DFT results

According to HISS, the Mg_Ga[0] defect in Mg2Co3Ga [R-3m] (calculated in a cell of 24 atoms) has a mean density of states in a window of roughly ±0.4 eV centred on E_F of 0.203 states/eV per atom, a spin polarization around the Fermi energy of 40.18 %, a cell spin magnetic moment of 22.56 μ_B and a largest local magnetic moment (spin contribution) of 1.960 μ_B.

At the HSE06 level, Y2TiMnGa2B [Cm] shows a total magnetic moment per atom of 0.43 μB/atom.

According to r2SCAN, the V_Hf[0] defect (next to 4 C and 2 N) in Hf5C4N [C2/m] (calculated in a cell of 30 atoms) has a mean radial shift ⟨Δr⟩ of the defect's first neighbours (negative if inward) of 0.134 Å and a maximum change in position of a host atom of 0.154 Å.

According to SevenNet-l3i5 (machine-learned potential), Cr substituting for V in TaVGe [P-62m] (1 in 9) has a substitution energy E_sub of 0.22 eV.

According to r2SCAN, the (11-20) facet of ordered InP0.75As0.25 [P3m1] (thickness t = 8.4 Å) has an electron affinity χ of 3.81 eV.

According to r2SCAN, a neutral H interstitial in CoNi3Ge2Si2 [Amm2] (32-atom cell, from the pure elements) has a defect formation energy of 0.80 eV.

According to PET-OMat-S+D3(BJ) (machine-learned potential), AsSBr [P21/m] has a V/N of 25.1 Å^3/atom.

At the r²SCAN+SOC level, the (311) surface of fcc Ir [Fm-3m] (3.5 Å film) shows a calculated band gap E_g of 0.00 eV. Experiment gives bulk Ir (Fm-3m) a band gap of 0 eV (a metal, no gap).

According to HSE06, the (110) facet of Mg5Rh4Pt [P4/mmm] (thickness t = 8.7 Å) has a mean density of states in a window of roughly ±0.2 eV centred on E_F of 0.376 states/eV per atom.

According to HSE06, the (11-20) surface of KLiRhF6 [P312] (7.8 Å film) has a calculated band gap E_g of 0.82 eV.

At the PET-OMat-S (machine-learned potential) level, Ni4Au3 [I4/mmm] shows an arithmetic mean of the Voigt and Reuss shear moduli of 32.82 GPa, an E_Hill of 92.24 GPa, an elastic modulus C11 of 199.9 GPa, an elastic modulus C12 of 143.4 GPa, an elastic modulus C13 of 157.0 GPa and an elastic modulus C33 of 162.0 GPa.

At the PBEsol level, vanadium incorporated on the titanium sublattice in TiPd2Zn [I4/mmm] (1 of 8 replaced) shows a spin polarization around the Fermi energy of 9.24 %, a cell spin magnetic moment of 1.597 μ_B and a largest local magnetic moment (spin contribution) of 1.548 μ_B.

At the r²SCAN+rVV10 level, γ′-TiCo3 (remark: doubtful) shows a mean density of states in a window of roughly ±0.4 eV centred on E_F of 0.749 states/eV per atom, a spin polarization around the Fermi energy of -88.13 % and a largest local magnetic moment (spin contribution) of 1.312 μ_B.

According to r2SCAN, Te substituting for Br (1-fold site) in MgInBr3 [Pnma] (8.33% Te) has a lattice parameter a of 9.586 Å, a unit cell dimension b of 3.924 Å, a c of 15.62 Å, an average nearest-neighbor distance at the doped site of 2.949 Å and a change in average atomic volume of -0.007 %.

According to r²SCAN+SOC, SnGe3 [Cm] has a mean density of states in a window of roughly ±0.4 eV centred on E_F of 0.055 states/eV per atom.

At the r2SCAN level, the Ni_Ir defect in IrPtSn4 [P4/mmm] (1 of 4 replaced) shows a mean density of states in a window of roughly ±0.4 eV centred on E_F of 0.292 states/eV per atom.

According to r2SCAN, a (110) surface slab of La2AgCu (~8 Å thick, outermost Ag replaced by Li) has a mean density of states in a window of roughly ±0.2 eV centred on E_F of 0.989 states/eV per atom.

According to LDA, the V_H[0] defect (site 1 of 2) in beta-RbSiH3 (calculated in a cell of 30 atoms) (remark: doubtful) has a calculated max. energy gap near E_F of 0.911 eV.

According to r2SCAN, Mo substituting for Sc (next to 3 C) in Sc8C3O [R-3m] (1 in 16) has a lattice parameter a of 6.540 Å, a c of 16.03 Å, a ⟨d_NN⟩ (dopant site, 3-fold coordination) of 2.072 Å and a change in average atomic volume of -2.869 %.

At the PBEsol level, the S_Cl defect (site 1 of 2) in Na2CdSnCl6 [R3] (1 of 24 replaced) shows a substitution energy E_sub of 2.20 eV.

According to r2SCAN, the V_Ba[0] defect in BaSrBiF2 [I4mm] (25-atom supercell, elemental reference states) (remark: doubtful: it includes the strain energy of another functional's geometry) has a defect formation energy of 4.07 eV.

According to r2SCAN, the V_W[0] defect in NbWTi2C4 [R-3m] (calculated in a cell of 32 atoms) has a mean density of states in a window of roughly ±0.4 eV centred on E_F of 0.270 states/eV per atom.

According to GAM, the (100) facet of La3IrPt2 [C2/m] (thickness t = 20.6 Å) (remark: doubtful: it includes the strain energy of another functional's geometry) has a surface energy of 0.70 J m-2.

According to BLYP, the (110) facet of Ir8Cu [I4/mmm] (thickness t = 11.4 Å) has a mean density of states in a window of roughly ±0.2 eV centred on E_F of 1.321 states/eV per atom.